LuInTe2 (P63/mmc, hexagonal) by r2SCAN+rVV10 → cell volume per atom 32.2 Å3/atom
Rb2PdAs2 (Cmcm, orthorhombic) by GGA-PBE → cell volume per atom 32.1 Å3/atom
OsSb2 (Pa-3) by GGA-PBE → cell volume per atom 22.9 Å3/atom; vs measured: OsSb2 (Pnnm): volume = 21.26 Å³/atom (diffraction)
tetragonal magnesium cobalt hydride by GGA-PBE → cell volume per atom 8.1 Å3/atom
CsKSbCl6 (P-1) by HSEsol → cell volume per atom 30.8 Å3/atom
Ta2TcSe6 (Cm) by r2SCAN+rVV10 → cell volume per atom 21.3 Å3/atom
LaWC2 (Pnma, orthorhombic) by r²SCAN → cell volume per atom 15.0 Å3/atom
BiZn2VO6 (P-1, triclinic) by r²SCAN → cell volume per atom 13.0 Å3/atom
Sr2LuTaO6 (Fm-3m) by r²SCAN → cell volume per atom 14.1 Å3/atom
Li2ZrCl6 (R-3) by r2SCAN+rVV10 → cell volume per atom 22.3 Å3/atom
HfZr2Si6 (Cmcm, orthorhombic) by r²SCAN → cell volume per atom 16.6 Å3/atom
mu-Ta6Co7 by GGA-PBE → cell volume per atom 13.7 Å3/atom
CsTlCl4 (I41/a) by r²SCAN → cell volume per atom 36.9 Å3/atom
MnV5O6 (P-3m1) by r2SCAN+U → cell volume per atom 10.2 Å3/atom
BaSb2O4 (C2/c, monoclinic) by r²SCAN → cell volume per atom 18.6 Å3/atom
InCrF3 (P3121, trigonal) by r2SCAN+U+rVV10 → cell volume per atom 15.0 Å3/atom